At the r²SCAN+rVV10 level, WTeSe in P-3m1 shows a lattice thermal conductivity in its best direction at 300 K by the Boltzmann equation in r2SCAN of 32.11 W/(m K). According to r²SCAN, Pd2Au2Al in I4/mmm, no. 139 has a volume of 15.6 Å³ per atom. At the HSE06 level, Cu2CdGeTeSe3 in Cm, no. 8 shows a calculated least direct gap of 0.79 eV and a calculated band gap with spin-orbit coupling of 0.67 eV. At the Boltzmann equation in r²SCAN level, CdAlBiTe in R3m shows a share of the lattice thermal conductivity that is tunnelling between modes at 300 K by the Boltzmann equation in r2SCAN of 1.00 %, a ratio of the best direction's lattice thermal conductivity to the worst's at 300 K by the Boltzmann equation in r2SCAN of 1.15, a lattice thermal conductivity in its worst direction at 300 K by the Boltzmann equation in r2SCAN of 6.15 W/(m K), a mean width of the phonons, as a share of their frequency, at 300 K by the Boltzmann equation in r2SCAN of 1.10 % and a mean lattice thermal conductivity in r2SCAN at 300 K of 6.8 W/(m K). At the r²SCAN+rVV10 level, CaCu2Sn2 in C2/m, no. 12 shows a bulk modulus of 72 GPa. At the r²SCAN level, the Sc3PdGa3(113) surface in C2/m, no. 12 shows a work function of 4.10 eV. According to r²SCAN+rVV10, MgIn2GeN4 in Pmn21, no. 31 has an energy of formation of -0.46 eV per atom. At the r²SCAN level, Pb2OSe in Pmmn, no. 59 shows a density of 8.01 g/cm³ and a cohesive energy of 3.64 eV/atom. According to r²SCAN, SrPdGa3 in Cmcm has a ratio of the second-greatest to the greatest of the three principal plasma energies of 0.91, a share of sunlight that a flat surface absorbs of 38 %, a transmittance of daylight through a film 10 nm thick of 27 %, a plasmonic quality −ε1/ε2 at 300 nm of 0.19, a reflectance at 300 nm of 48 % and a contrast of the reflectance between polarisations at 300 nm of 11 points. At the PBE0 level, silver tetrafluoroaurate (AgAuF4) in I4/mcm, no. 140 (remark: without LO-TO splitting) shows a top optical phonon of 580 cm⁻¹. According to G0W0 with spin-orbit coupling, NaGaP in C2/m has a calculated band gap of 1.29 eV. According to r²SCAN+rVV10, the (11-1) surface of HfZrO4 in P21/c has a surface energy of 1.49 J/m². At the r²SCAN+rVV10 level, the (010) surface of AgZnGaS3 in Cm shows an ionization potential of 6.14 eV. According to r²SCAN, the Ag4(SO4)Se(210) surface in P213, no. 198 has a surface energy of 0.38 J/m². At the r²SCAN+rVV10 level, KSeO2F in P21/m shows a density of 3.19 g/cm³, an energy above competing phases of -13 meV/atom and a cohesive energy of 3.73 eV/atom. According to r²SCAN, the SrW2O6(111) surface in C2/m, no. 12 has a surface energy of 0.75 J/m². According to r²SCAN, with HSE06's ε∞, MnInAlS4 in I-4 has a static permittivity of 7.8. When Zn2GeO4 (R-3) is measured, the band gap is 4.4 eV (powder, diffuse reflectance). According to HSE06, Zn2GeO4 in R-3 has a calculated least direct gap of 4.07 eV. At the r²SCAN+rVV10 level, Ca2CdN2 in I4/mmm, no. 139 shows a net moment of 0.00 μB per atom. At the r²SCAN+rVV10, harmonic level, Cs2HfS3 in Cmcm, no. 63 shows a lowest optical phonon at Γ (negative if imaginary) by r2SCAN of 38 cm⁻¹, a highest phonon at Γ without the LO shift by r2SCAN of 397 cm⁻¹, a lowest phonon among the waves that double the cell (negative if imaginary) by r2SCAN of 21 cm⁻¹, a most imaginary phonon (negative, or 0 if there is none) by r2SCAN of 0 cm⁻¹, a top of the phonon spectrum by r2SCAN of 410 cm⁻¹ and a mean phonon frequency by r2SCAN of 150 cm⁻¹. According to r²SCAN, the Zr2NiSi(001) surface in Amm2, no. 38 has a surface energy of 1.55 J/m². At the r²SCAN level, the C-type gallium metaphosphate(010) surface shows a surface energy of 1.80 J/m². At the r²SCAN level, Sr2Au3Bi in Pmmn, no. 59 shows a shear modulus of 18 GPa and a Young's modulus of 49 GPa. According to Meep, on r²SCAN, Zr3Ni4As4 in Pm, no. 6 (gap: HSE06) has a mask's difference in best focus between two pitches of 5.7 nm and a contrast of the mask's dense lines of 96.3 %. According to r²SCAN, MgHgZn2Se4 in I-4, no. 82 (temperature: 300) has a lattice thermal conductivity in its best direction at 300 K by the Boltzmann equation in r2SCAN of 2.42 W/(m K), a mean lattice thermal conductivity with one isotope of each element at 300 K by the Boltzmann equation in r2SCAN of 2.38 W/(m K), a share of the heat-carrying phonons' scattering that is by four-phonon collisions at 300 K by the Boltzmann equation in r2SCAN of 27.0 %, a free path beyond which half of the heat is carried at 300 K by the Boltzmann equation in r2SCAN of 57.3 nm, a lattice thermal conductivity along a at 300 K by the Boltzmann equation in r2SCAN of 2.42 W/(m K) and a lattice thermal conductivity along b at 300 K by the Boltzmann equation in r2SCAN of 2.42 W/(m K). At the HSE06, on the structure from r²SCAN+rVV10 level, Hf2Se3S3 in Pm, no. 6 shows an electronic permittivity in HSE06 of 7.18. At the Boltzmann equation in r²SCAN+rVV10 level, SrCu2GeS4 in P3221 shows a share of the lattice thermal conductivity that is tunnelling between modes at 300 K by the Boltzmann equation in r2SCAN of 11.73 %, a ratio of the lattice thermal conductivity in r2SCAN with dispersion forces at 300 K in the best direction to that in the worst of 1.09, a lattice thermal conductivity in r2SCAN with dispersion forces at 300 K in the worst direction of 1.80 W/(m K), a mean width of the phonons, as a share of their frequency, in r2SCAN with dispersion forces at 300 K of 3.8 % and a mean lattice thermal conductivity at 300 K by the Boltzmann equation in r2SCAN of 1.91 W/(m K). At the PBEsol level, the (001) surface of Ag2SiO3 in P212121 shows a surface energy of 0.68 J/m². At the r²SCAN level, the half-Heusler LiAlSi(111) surface (remark: may be polar) shows a surface energy of 1.03 J/m². According to r²SCAN with the gap of HSE06, with independent particles, Mg2CdSe3 in Cc, no. 9 has a film's extinction coefficient k at 193 nm of 1.73 and a film's refractive index n at 193 nm of 2.39. At the Eliashberg theory (on r²SCAN's linear response, with PBEsol's spin-orbit correction) level, Pd2Te in Pnma, no. 62 shows a product of λ and the phonons' mean square energy in r2SCAN, with any correction for spin-orbit coupling of 58 meV² and a logarithmic mean energy of the phonons that couple in r2SCAN, with any correction for spin-orbit coupling of 7.3 meV. According to a model fitted to full electron-phonon transport (PBEsol, on bands fitted to HSE06's), LiErCl4 in P2/c has a best power factor with electrons, as a mean over directions, by a model fitted to full matrix elements of 1.7 μW/(cm K²).